Calculated properties

- rocksalt magnesium sulfide: WC computed smallest direct gap 3.715 eV
- 6H-SiC [P63mc], started as P63mc (form 2): PBE+D3 computed smallest direct gap 3.305 eV [measured: SiC (cubic, F-43m): smallest direct gap 6.0 eV (300 K)]
- orthorhombic InNaS2 [Pna21]: PBEsol computed smallest direct gap 2.073 eV
- KBiHf2O6 [Pmm2]: r2SCAN computed smallest direct gap 3.918 eV
- tetragonal ordered InP0.8As0.2 [I-4], 2 GPa: HSE06@PBE computed smallest direct gap 1.076 eV
- monoclinic ordered Ge1.5Si1.5N4 [C2], -2% isotropic strain within the (010) plane: PBEsol computed smallest direct gap 3.162 eV
- monoclinic Al2Ga3InP6 [Pm]: PBEsol computed smallest direct gap 1.414 eV
- cubic BaSnO3 [Pm-3m], on the lattice of PbSnO3: PBE computed smallest direct gap 1.302 eV [measured: unstrained BaSnO3 (Pm-3m): smallest direct gap 3.5 eV (single crystal, onset of direct absorption, approximate, ellipsometry)]
- monoclinic AuBr2ClCs [Cm], 0.5 GPa: PBEsol computed smallest direct gap 0.233 eV
- monoclinic ordered In0.25Ga0.75N [Pm], +2% strain applied along the [010] axis: GW (G0W0@PBE) computed smallest direct gap 1.491 eV [measured: In0.25Ga0.75N (alloy, wurtzite, P63mc): band gap 2.71 eV (film, spectroscopic ellipsometry)]
- trigonal ordered GaSe0.5S0.5 [P3m1], +2% strain applied along the [1-100] axis: PBE+D3(BJ) computed smallest direct gap 0.945 eV
- InAlN2 [P3m1], +1% biaxial strain in the (0001) plane, other dimensions held: GW (G0W0@PBEsol) computed smallest direct gap 1.890 eV [measured: Al0.5In0.5N (alloy, wurtzite, P63mc): optical gap 2.56 eV (film, sputtered on sapphire, degenerate n-type 10^20-10^21 cm-3, Burstein-Moss shifted)]
- cubic magnesium germanide: HSE06@PBE computed smallest direct gap 1.709 eV [measured: smallest direct gap 1.64 eV]
- monoclinic ordered SnS1.25Se0.75 [Pm]: HSE06+D3(BJ)-ATM computed smallest direct gap 1.608 eV [measured: SnS1.25Se0.75 (alloy, P-3m1): optical gap 1.71 eV (300 K, piezoreflectance)]
- trigonal InNPSc [P3m1]: GLLB-SC computed smallest direct gap 1.740 eV
- tetragonal Pb4S3SnTe2 [I4mm], +3% isotropic strain within the (001) plane: SCAN computed smallest direct gap 0.298 eV